Computed values

rhombohedral Ga5PAs3Sb in #160, on the lattice of In5PAs3Sb | GFN1-xTB (tight binding) (remark: without LO-TO splitting) | maximum zone-center phonon frequency (no LO-TO splitting): 230 cm⁻¹
TaN in P63/mmc, -3% biaxial strain in the (0001) plane | optB88-vdW (remark: without LO-TO splitting) | maximum zone-center phonon frequency (no LO-TO splitting): 582 cm⁻¹
orthorhombic Na2NiAs2 in #63 | MACE-MPA-0 (machine-learned potential) (remark: without LO-TO splitting) | maximum zone-center phonon frequency (no LO-TO splitting): 297 cm⁻¹
trigonal Se in P3221, -2.4% biaxial strain in the (0001) plane | PBE+D3(BJ) (remark: without LO-TO splitting) | maximum zone-center phonon frequency (no LO-TO splitting): 198 cm⁻¹; vs experimental value: unstrained Se (trigonal, P3121): highest zone-centre phonon = 233 cm⁻¹ (vibrational spectroscopy)
B1 RbF | PET-MAD-S 1.6 (machine-learned potential) (remark: without LO-TO splitting) | maximum zone-center phonon frequency (no LO-TO splitting): 160 cm⁻¹; vs experimental value: highest zone-centre phonon = 156 cm⁻¹ (far-infrared reflection)
tetragonal RuNbN2 in #123, at 3 GPa | PET-MAD-S 1.6 (machine-learned potential) (remark: without LO-TO splitting) | maximum zone-center phonon frequency (no LO-TO splitting): 430 cm⁻¹
cubic K2TaAsO6 in #225 | DFT (PBEsol) (remark: without LO-TO splitting) | maximum zone-center phonon frequency (no LO-TO splitting): 860 cm⁻¹
rhombohedral LiInPCl in #160, at 4 GPa | CHGNet 0.3.0+D3(BJ) (machine-learned potential) (remark: without LO-TO splitting) | maximum zone-center phonon frequency (no LO-TO splitting): 239 cm⁻¹